Within MACE-MPA-0 (machine-learned potential), PdAuSn8 (C222) (+1.6% uniaxial strain along [010]) is found to have an E(ε) − E(0) of 0.835 meV/atom and an axial stress under uniaxial loading (tensile positive) of 0.661 GPa.
Within PET-MAD-S 1.6 (machine-learned potential), InGaN2 (P3m1) (at 8 GPa) is found to have an atomic volume of 12.8 Å3/atom.
V3NbC3Si (Immm) was studied in LAK (remark: doubtful: it includes the strain energy of another functional's geometry), where its E_form equals -0.01 eV per atom.
In2AlBN4 (P3m1) (at 8 GPa) was studied in GW (G0W0 from PBEsol), where its computed band gap equals 1.63 eV.
Within SevenNet-l3i5 (machine-learned potential), GeHf3O8 (P-43m, #215) is found to have an atomic volume of 10.8 Å3/atom.
Within HSE06@PBE, GeSi2O6 (C222) (-0.5% biaxial strain in the (001) plane) is found to have a computed smallest direct gap of 6.758 eV.
Within EAM (force field), CoNi2Pd (I-4m2, #119) (remark: without LO-TO splitting) is found to have a maximum zone-center phonon frequency (no LO-TO splitting) of 279 1/cm.
CaCl2 (R-3m, #166) was studied in rev-vdW-DF2, where its elastic stiffness c33 equals 17.80 GPa, its elastic stiffness c44 equals 8.21 GPa and its Hill-averaged Poisson ratio equals 0.269.
Cl2V (C2/m, #12) was studied in PBE+D3(BJ), where its minimum distance from Cl to its nearest neighbors equals 2.447 Å and its maximum distance from Cl to its first-shell neighbors equals 2.458 Å.
MgAu3 (Cmmm) was studied in DFT (PBE), where its density equals 14.41 g/cm3, its average nearest-neighbor distance ⟨d_NN⟩ equals 2.901 Å, its lattice parameter a equals 5.802 Å, its lattice parameter b equals 5.861 Å, its c equals 4.171 Å and its avg. NN distance at the Au site (12 neighbors) equals 2.927 Å.
Within PET-MAD-S 1.6 (machine-learned potential), Bi2GeS2Te2 (I-4m2, #119) (remark: without LO-TO splitting) is found to have a maximum zone-center phonon frequency (no LO-TO splitting) of 229 1/cm.
beta-Ge3N4 (P63/m) (+1% biaxial strain in the (0001) plane) was studied in BLYP, where its CBM effective mass equals 0.21 m0.
In experiments on Bi2O2Se (I4/mmm), the hole mass is 0.3 m_e (single crystal, transverse, ARPES). Bi2O2Se (R-3m, #166) was studied in PBE+D3 (remark: doubtful), where its orientationally averaged effective hole mass (harmonic average) equals 0.821 m0.
Experiment gives BaGeHgSe4 (Ama2) a band gap of 2.49 eV (orthorhombic). Within HSE06@PBE, BaGeHgSe4 (Ama2, #40) is found to have a computed band gap of 2.22 eV.
As measured, O2Sn (phase not stated) has a band gap of 3.5 eV (approximate value, undoped n-type). Within DFT (PBE), O2Sn (P3_221, #154) is found to have a computed band gap of 1.80 eV.
AgLaO2 (R-3m, #166) (uniaxial strain ∥ [0001]: -2%) was studied in DFT (PBE), where its computed smallest direct gap equals 2.896 eV.